Computed values

rhombohedral LaAlO3 (R-3c), +2.4% biaxial strain in the (10-10) plane
functional: GGA-PBEsol
lowest zone-centre optic mode frequency (negative when imaginary): 63.49 1/cm
average κL at 300 K: 7.550 W/(m K)
mean κ_lat of the monoisotopic crystal at T = 300 K: 7.555 W/(m K)
experimental value: unstrained LaAlO3 (R-3c): thermal conductivity = 11.5 W/(m K) (295 K, dc heated bar)

monoclinic SnPb3S4 (C2/m, no. 12), -0.75% biaxial strain in the (001) plane
functional: r2SCAN meta-GGA
lowest zone-centre optic mode frequency (negative when imaginary): -46.31 1/cm

1T-TaTe2 (P-3m1)
functional: HSE06+D3(BJ)
lowest zone-centre optic mode frequency (negative when imaginary): 124.2 1/cm

Ti (P6/mmm), +1.5% uniaxial strain along [0001]
functional: MEAM (force field)
lowest zone-centre optic mode frequency (negative when imaginary): 77.12 1/cm

rhombohedral SnGeSeTe (R3m, no. 160), at 0.5 GPa
functional: GGA-PBEsol
lowest zone-centre optic mode frequency (negative when imaginary): 67.91 1/cm
average κL at 300 K: 2.224 W/(m K)
κL perpendicular to c at 300 K: 2.329 W/(m K)
κph ∥ c at 300 K: 2.013 W/(m K)
mean κ_lat of the monoisotopic crystal at T = 300 K: 2.254 W/(m K)

hexagonal Zr2Se (P63/mmc, no. 194), +1% biaxial strain in the (11-20) plane
functional: HSE06 hybrid DFT
lowest zone-centre optic mode frequency (negative when imaginary): 84.88 1/cm

AlYO3 perovskite, at 6 GPa
functional: GGA-PBEsol
lowest zone-centre optic mode frequency (negative when imaginary): 134.3 1/cm
relative permittivity εr (electronic contribution, averaged over directions): 4.158
zero-frequency electronic refractive index (directional average): 2.039
experimental value: AlYO3 (Pnma) at ambient pressure: refractive index = 1.95 (298 K, Ce-activated); AlYO3 (orthorhombic distorted perovskite (Pbnm), Pnma) at ambient pressure: electronic permittivity = 3.7 (single crystal, along c, 300 K, spectroscopic ellipsometry)

GaAs (P42/mnm), +2.4% biaxial strain in the (001) plane
functional: GFN1-xTB (tight binding)
lowest zone-centre optic mode frequency (negative when imaginary): 29.15 1/cm